First-principles data

Crystal  Space group  Case  Method  Remark  Calculated band-gap energy [eV]  experiment
Ba2ScBiN6  P4/mmm, tetragonal  +0.8% [110] uniaxial strain  hybrid DFT (HSE06)  -  0.00  -
MoRu4Co3  Cmm2, orthorhombic  at 3 GPa  OFR2  -  0.00  -
C22H18N4O6S2  P21/c  +1% uniaxial strain along [100]  CAM-B3LYP  doubtful: the k-mesh, or the interpolation on it, may be too coarse  4.49  -
Ga6AlN3P4  R3m, rhombohedral  -  SCAN+rVV10  -  0.00  -
ordered Sn0.5Si0.5C2N4  P-43m, cubic  -  hybrid DFT (HSE06)  -  5.23  -
C4H12Cl2CuN20  P4nc, tetragonal  -  HSE06+D3(BJ)  -  3.69  -
Pb2LiCuS2F2  P-4m2  -  PBE0-1/3  -  3.21  -
ordered Ga0.5Al0.5Sb0.25As0.75  P3m1, trigonal  -  hybrid DFT (HSE06)  -  0.78  -
HgMoO4  I41/a, tetragonal  -  rVV10  -  1.54  -
HfO3  Cmcm, orthorhombic  +0.5% (010) biaxial strain  HSE06+D3(BJ)  -  5.22  -
C8H6N2O2Se4  P-1, triclinic  -  N12-SX  -  1.31  -
Mn2Li5Ga  Pbam  on the lattice of Mn2Ag5Ga  DFT (PBEsol)  -  0.00  -
Ti2VMoS8  Pmm2, orthorhombic  -  r²SCAN+rVV10  -  0.00  -
Hg6S4SeTe  Cm  -  hybrid DFT (HSE06)  -  0.00  -
Ag2CdSnS4  Ama2, orthorhombic  constrained to the Ag2ZnSnS4 lattice  hybrid DFT (HSE06)  -  1.20  -
Sr2Ta2O7  Cmc21  -0.75% uniaxial strain along [010]  hybrid DFT (HSE06)  -  4.43  unstrained Sr2Ta2O7 (Cmcm): band gap 4.5 eV
VW4Si3  I4/mcm, tetragonal  -  DFT (r2SCAN)  -  0.00  -
Ga4Al3N3As4  Imm2, orthorhombic  -  hybrid DFT (HSE06)  -  0.71  -
SiP  P-3m1, trigonal  -  rev-vdW-DF2  -  0.15  SiP (Cmc21): band gap 1.71 eV
H6VO3F3  R3m, rhombohedral  at 1.5 GPa  hybrid DFT (HSE06)  -  3.47  -
Au2NiSn  P4/nmm, tetragonal  -  hybrid DFT (HSE06)  doubtful: it relaxed to a cell whose proportions differ from the given one's by over 8%  0.00  -
Cs2KZrOF5  I4mm, tetragonal  -  DD-r²SCANH  -  9.06  -
Fe6In2SnPb3  Imm2, orthorhombic  at 9 GPa  DFT (PBEsol)  not the ground state  0.00  -
Pb3SnTeSSe2  C2/m, monoclinic  -  hybrid DFT (HSE06)  -  0.57  -
La2Pd3Au4  Fmmm  -3% biaxial strain in the (100) plane, other dimensions held  DFT (PBEsol)  -  0.00  -
ordered Rb0.25Na0.75GaH  Pm, monoclinic  -  DFT (r2SCAN)  -  0.00  -
C6H6O4  P21, monoclinic  -  RS-DDH  -  6.77  -
SrAuO2  C2/m  -  evGW@r²SCAN  -  3.69  -
SbGaS2Se  Cmc21, orthorhombic  -  B1WC  -  2.24  -
Nb2MoReSe8  P3m1, trigonal  -  vdW-DF3-opt2  -  0.00  -
Li2TiBr6  P-31m, trigonal  -  CAM-B3LYP  -  5.65  -
RbGeTe2  I4/mcm, tetragonal  -  hybrid DFT (HSE06)  -  0.00  -